Crystal	Space group	System	Functional	Remark	Result	expt.
scheelite-type LuVO4	I41/a	+1.6% uniaxial strain along [100]	HSE	-	theoretical smallest direct gap 4.074 eV	LuVO4 (I41/amd): optical gap = 3.76 eV (at an unstated temperature, by optical absorption, on a single crystal)
NbMoW2Ru4Co8	I4mm, tetragonal	-	GGA-PBEsol	-	density of states within about 0.4 eV of the Fermi level 0.896 states/eV per atom	-
Li8Zn	I4/mmm	-	PET-OMat-S (machine-learned potential)	without LO-TO splitting	top optical phonon 339 cm-1	-
calcium metavanadate (CaV2O6)	P-31m, trigonal	-	PBEsol+DMFT	-	theoretical band gap 2.35 eV	-
PuRu2Si2	Fmmm, orthorhombic	+2.4% biaxial strain in the (001) plane	GGA-PBEsol	not the ground state	longest distance from Pu to its first shell of neighbours 3.220 Å; strain normal to the (001) plane -2.005 %	-
BaCu2InSe3S	Cm, monoclinic	-	GGA-PBEsol	-	volume 23.7 Å³/atom	-
AlB2N3	Cm, monoclinic	at 4.5 GPa	HSE06@PBE	-	theoretical band gap 3.72 eV	-
Y3PSb2	P-3m1, trigonal	-0.75% biaxial strain in the (0001) plane	GGA-PBEsol	-	volume 26.0 Å³/atom	-
barium aluminum niobate (Ba2AlNbO6)	Fm-3m, cubic	+1% biaxial strain in the (111) plane	mBEEF	doubtful: the result may have an error that comes from the set-up or the analysis	mean electron mass 1.17 m_e	-
Co4ZnAl3	P4/mmm	-	GGA-PBEsol	without LO-TO splitting	top optical phonon 414 cm-1	-
wurtzite germanium carbide	P63mc, hexagonal	-	HSE06@PBE	-	theoretical smallest direct gap 3.964 eV	-
WInO4	P-3m1, trigonal	-	r²SCAN	-	mean electron mass 2.11 m_e	-
Co4InNi	P-6m2	-	LDA	without LO-TO splitting	top optical phonon 324 cm-1	-
In5Sb3S3	Pmm2, orthorhombic	-	PET-OMAD-S (machine-learned potential)	-	energy of formation -0.23 eV/atom	-
Ni12AlP3	P4/mmm, tetragonal	+1.6% biaxial strain in the (100) plane, other dimensions held	r²SCAN	-	density of states within about 0.4 eV of the Fermi level 0.770 states/eV per atom; energy relative to the unstrained cell 7.783 meV/atom; mean in-plane stress, positive in tension 7.077 GPa	-
Ce2TiO6	P-3m1	-	r²SCAN+rVV10	-	energy of formation -3.53 eV/atom	-